Q: What does HSE06 give for AuCa₇O₁₆V₈ in C2/m, no. 12?
A: The largest atomic moment is 2.23 μB, the magnetisation is 0.00 T and the lead of parallel spins over the best other order is -93 meV per magnetic atom.

In experiments on Fe0.8Ni0.2 (alloy), the saturation moment per atom is 2.22 μB.
Task: estimate the r2SCAN result for Fe₄Ni in R-3m, no. 166.
Answer: largest atomic moment 2.98 μB, magnetisation 2.42 T, size of the spin polarisation at Fermi level 55 % and lead of parallel spins over the best other order 138 meV per magnetic atom

Task: estimate the r2SCAN result for Cu₃FeS₄ in P3m1, no. 156.
Answer: largest atomic moment 3.23 μB, magnetisation 0.00 T, size of the spin polarisation at Fermi level 0.00 % and lead of parallel spins over the best other order -135 meV per magnetic atom

Task: estimate the r2SCAN result for YFe2Si2 in I4/mmm.
Answer: largest atomic moment 2.60 μB, magnetisation 0.75 T, size of the spin polarisation at Fermi level 14 % and lead of parallel spins over the best other order 37 meV per magnetic atom

Task: estimate the r2SCAN result for Ti4MoCo in Cmmm.
Answer: largest atomic moment 1.27 μB, magnetisation 0.40 T, size of the spin polarisation at Fermi level 12 % and lead of parallel spins over the best other order 39 meV per magnetic atom

Q: What does PBE0 give for Mg₈O₃₂Sc₁₅V in R-3m, no. 166 (remark: the magnetic order is undecided)?
A: The largest atomic moment is 1.55 μB and the magnetisation is 0.04 T.

Q: What does r2SCAN give for TiTa8W2 in C2/m (remark: the magnetic order is undecided)?
A: The largest atomic moment is 0.37 μB, the magnetisation is 0.00 T, the size of the spin polarisation at Fermi level is 0.00 % and the lead of parallel spins over the best other order is -2 meV per magnetic atom.

Task: estimate the r2SCAN result for CoSi₂Ta₂ in C2/m, no. 12.
Answer: largest atomic moment 0.62 μB, magnetisation 0.00 T, size of the spin polarisation at Fermi level 0.00 % and lead of parallel spins over the best other order -20 meV per magnetic atom

Q: What does r2SCAN give for YMn4Si2 in Cmmm?
A: The largest atomic moment is 3.45 μB, the magnetisation is 0.00 T and the size of the spin polarisation at Fermi level is 0.00 %.

Task: estimate the r2SCAN result for Ba₈N₈O₁₆Ta₇W in P4mm, no. 99.
Answer: largest atomic moment 0.25 μB, magnetisation 0.00 T and lead of parallel spins over the best other order -52 meV per magnetic atom

In experiments on V3O5 (P2/c), the ordered moment is 1.28 μB (for V, 1.5 K, neutron powder diffraction).
Q: What does HSE06 give for V3O5 in P2/c?
A: The largest atomic moment is 1.53 μB, the magnetisation is 0.43 T and the lead of parallel spins over the best other order is -3 meV per magnetic atom.

Task: estimate the r²SCAN+U+rVV10 result for GaMoO₄ in I4₁md, no. 109.
Answer: largest atomic moment 0.54 μB, magnetisation 0.00 T and lead of parallel spins over the best other order -10 meV per magnetic atom